Calculated properties

r²SCAN+D3(BJ) predicts that the copper cadmium vanadium oxide CuCdVO4 (space group Cmcm, no. 63) has an atomic volume of 12.3 Å3/atom. Experimentally, it has a volume of 12.72 Å³/atom (diffraction).
AM05 gives Si2Al (space group P4/mmm) an atomic volume of 15.2 Å3/atom.
PBEsol predicts that NbW3 (space group Immm) has an atomic volume of 16.1 Å3/atom.
r²SCAN predicts that the magnesium mercury zinc telluride MgHgZn2Te4 (space group P3m1, no. 156) has an atomic volume of 31.5 Å3/atom.
PET-OMat-S (machine-learned potential) gives Cs4Ca2MgZnAs4 (space group I-42m, no. 121) an atomic volume of 34.1 Å3/atom.
vdW-DF-C09 gives the scandium copper oxide ScCuO2 (space group C2/m, no. 12) an atomic volume of 12.6 Å3/atom. In the lab, ScCuO2 (P63/mmc) shows a volume of 12.78 Å³/atom (11 K, diffraction).
PET-OMat-S (machine-learned potential) predicts that Ga3As2Sb (space group P3m1, no. 156) has an atomic volume of 25.9 Å3/atom.
BEEF-vdW predicts that the gold phosphide Au3P2 (space group P-4m2, no. 115) has an atomic volume of 19.0 Å3/atom.